Simulation summary

We ran PBEsol on NaSrPbNbO<sub>6</sub> [F-43m] and found that its cell volume per atom is 13.7 Å³ per atom.

When LaYPt<sub>4</sub>Ni<sub>6</sub> [Immm] (ferromagnetically ordered) is calculated with PBEsol, the cell volume per atom is 15.4 Å³ per atom.

When Zr3NbAl2C2 [P3m1] (-1% biaxial strain in the (0001) plane) is calculated with r²SCAN, the cell volume per atom is 16.4 Å³ per atom.

When TaNb<sub>2</sub>ZrS<sub>8</sub> [P-6m2] is calculated with rev-vdW-DF2, the cell volume per atom is 20.0 Å³ per atom.

We ran LDA on CaB<sub>6</sub> (calcium hexaboride) [Pm-3m] and found that its cell volume per atom is 9.8 Å³ per atom. In the lab, CaB6 (Pm-3m) shows a volume of 10.21 Å³/atom (diffraction).

When Y<sub>2</sub>Co<sub>5</sub>P<sub>2</sub> [P4/mmm] is calculated with PET-OMat-S (machine-learned potential), the cell volume per atom is 14.2 Å³ per atom.

We ran MACE-MPA-0 (machine-learned potential) on spinel nickel germanate (under 5 GPa) and found that its cell volume per atom is 10.1 Å³ per atom.

We ran PBEsol on K2UO4 [I4/mmm] and found that its cell volume per atom is 17.5 Å³ per atom. Measurements on it find a volume of 17.62 Å³/atom (diffraction).